Calculated properties

compound & symmetry & case & functional & remark & result & observed \\
\hline
Ti$_{2}$Ta$_{2}$NbC$_{5}$ & C2/m & (301)-oriented surface & r²SCAN & - & electron work function 3.59 eV & - \\
lithium beryllium silicate & Pc & - & r²SCAN & - & G-modulus 79 GPa; E 193 GPa & - \\
SnGeS$_{4}$ & I$\bar{4}$ & - & r²SCAN & - & heat of formation -0.41 eV per atom & - \\
Mn(C$_{4}$H$_{4}$N$_{8}$)(OH)$_{2}$·4H$_{2}$O & P$\bar{1}$ & - & r²SCAN+rVV10 & - & heat of formation -0.54 eV per atom & - \\
MgAs$_{2}$ & I4$_{1}$22 & - & r²SCAN+rVV10 & - & G-modulus 20 GPa; E 52 GPa & - \\
Sc$_{3}$AlC$_{2}$ & P6$_{3}$/mmc & - & derived from the RPA on formation and cohesion (on r²SCAN's orbitals) & - & RPA heat of formation per unit mass 1.460 kJ/g & - \\
Cs$_{2}$(N$_{3}$)Cl & P4/mbm & - & r²SCAN+rVV10 & - & G-modulus 10 GPa; E 27 GPa & - \\
TbIrSi & Pnma & - & r²SCAN & - & heat of formation -1.14 eV per atom & - \\
MgAs$_{2}$O$_{6}$ & P$\bar{3}$1m & - & HSE & - & theoretical E$_{gap}$ 5.29 eV & - \\
HoTiSi & P4/nmm & - & r²SCAN & 4f moments left out & max. atomic moment 0.68 Bohr magnetons; J$_{s}$ 0.09 T; abs(P(E$_{F}$)) 29 %; energy by which FM order is favored over the best competing order 7 meV per magnetic atom & ordered moment = 9.4 μB (for Ho, 2 K, neutron powder diffraction) \\
CaP$_{2}$ & Pna2$_{1}$ & (110)-oriented surface & r²SCAN & perhaps lowered by a distortion & surface energy γ 0.39 J m⁻² & - \\
ScTeS & Cmcm & - & r²SCAN+rVV10 & - & magnetization M 0.00 μB per atom & - \\